formula	space group	system	theory	remark	calculated minimum direct energy gap [eV]	measured
orthorhombic NbCuCs₂Se₄	Fddd	geometry optimized at the r²SCAN+rVV10 level	G₀W₀@r2SCAN, plus r2SCAN's shift by spin-orbit coupling	-	3.10	-
Ag8GeS6	Pna21	-	r2SCAN+rVV10	-	0.90	band gap = 1.4 eV (single crystal)
α-BeCl2	Ibam	-	optB86b-vdW	-	6.64	-
cubic spinel Ge₃N₄	-	-	optB86b-vdW	-	2.09	-
Ga2SnGeS6	Fdd2	-	HSEsol	-	2.13	-
Ag5IO6	R-3c	on the r2SCAN structure	DD-r2SCANH	-	1.44	band gap = 1.4 eV (optical)
trirutile Ta₂NiO₆	-	-	vdW-DF2	-	1.68	-
cubic Bi₁₂SiO₂₀	I23	r²SCAN-relaxed geometry	QSGW	-	5.10	-
monoclinic CdP₄	P2₁/c	r²SCAN-relaxed geometry	G₀W₀@HSE06	-	1.34	band gap = 1.15 eV (monoclinic, polycrystal, thermal gap from electrical measurements, resistivity and Hall constant)
monoclinic KSb	P2₁/c	geometry optimized at the r²SCAN+rVV10 level	G₀W₀@r2SCAN, plus r2SCAN's shift by spin-orbit coupling	-	1.55	band gap = 0.9 eV
orthorhombic LaGaO3	Pnma	on the r2SCAN structure	PBE0	-	6.24	band gap = 4.4 eV
CdSc2S4	Fd-3m	-	rev-vdW-DF2	-	0.88	band gap = 2.3 eV (spinel)
monoclinic HfB₂O₅	P2₁/c	-	BEEF-vdW	-	4.60	-
monoclinic Hg₃Se₂Br₂	C2/m	geometry optimized at the r²SCAN+rVV10 level	B3LYP	it relaxed far from the starting structure	2.71	band gap = 2.22 eV (direct)
orthorhombic ZnSb	Pbca	r²SCAN-relaxed geometry	mTASK	-	0.89	-
Na2Ti3O7	P21/m	on the r2SCAN structure	HISS	-	5.65	optical gap = 3.7 eV (pristine, undoped, UV-vis diffuse reflectance)